Compound, Space group, Case, Method, Remark, Volume [Å³ per atom], observed
ordered InSb0.5As0.5, "P-4m2, No. 115", -, DFT-PBEsol, -, 31.4, -
ordered Sn0.125Si0.375Ge0.5, "Amm2, No. 38", "ε_[010] = -1.2%, uniaxial", DFT-PBEsol, -, 22.9, -
CaRh2O4, Fd-3m, +1.5% uniaxial strain along [111], SevenNet-l3i5 (machine-learned potential), -, 13.0, unstrained CaRh2O4 (Pnma): volume = 10.48 Å³/atom (diffraction)
MoVN2, "P3m1, No. 156", -, DFT-r2SCAN, -, 9.3, -
calcite (calcium carbonate), -, -0.8% (0001) biaxial strain, PET-OMat-S (machine-learned potential), -, 12.6, unstrained CaCO3 (R-3c): volume = 12.20 Å³/atom (diffraction)
Cs2NaFeF6, Fm-3m, -, DFT-r2SCAN, doubtful: the cell isn't fully relaxed, 15.9, volume = 16.68 Å³/atom (diffraction)
hcp Re, P63/mmc, +1.5% biaxial strain in the (0001) plane, EAM (force field), -, 15.0, unstrained Re (P63/mmc): volume = 14.71 Å³/atom (diffraction)
valentinite (antimony(III) oxide), -, -, PET-OMAD-S+D3(BJ) (machine-learned potential), -, 15.3, volume = 16.50 Å³/atom (diffraction)
HfGeO4 (hafnium germanate), "Cmmm, No. 65", -, DFT-PBEsol, -, 10.9, HfGeO4 (I41/a): volume = 10.34 Å³/atom (diffraction)
SnIn3Au2, "R3m, No. 160", "ε_[1-100] = +1%, uniaxial", DFT-PBEsol, -, 23.7, -
Li2Fe2PAs, P4mm, +1% biaxial strain in the (110) plane, MACE-MPA-0 (machine-learned potential), -, 14.1, -
double perovskite Ba2ScNbO6, Fm-3m, -, RPBE, -, 14.6, -
SnCdNa2, "P6_3/mmc, No. 194", -, DFT-r2SCAN, -, 27.1, volume = 27.25 Å³/atom (diffraction)
Ge3SiO8, C2/m, -, rigid-ion Morse (force field), -, 9.1, -
ordered CoGe0.25Si0.75, "R3, No. 146", -3% (10-10) biaxial strain, GFN1-xTB (tight binding), -, 11.3, -
CsTe2O6, Fd-3m, -, DFT-PBE, -, 16.4, "volume = 15.27 Å³/atom (233 K, diffraction)"
Pt2VSe4Te2, "P-3m1, No. 164", -, PBE+D3(BJ), -, 21.6, -
Hf2W2NbN5, Cm, -, DFT-PBEsol, -, 10.7, -
Nb3Zr2C2N3, "R3m, No. 160", -, PET-OMat-S (machine-learned potential), -, 11.7, -
MgCuPI, P4/mmm, -, PET-OMat-S (machine-learned potential), -, 20.8, -
CuAu7, "C2/m, No. 12", -, MACE-MPA-0 (machine-learned potential), -, 17.5, -
SnZn2GeO6, "R3, No. 146", -, DFT (LDA), -, 10.4, -
Hf5CN4, I4/m, -, PET-OMat-S (machine-learned potential), -, 11.9, -
TaTe4 (tantalum tetratelluride), "P4/mcc, No. 124", -, LAK, -, 32.0, TaTe4 (P4cc): volume = 28.89 Å³/atom (diffraction)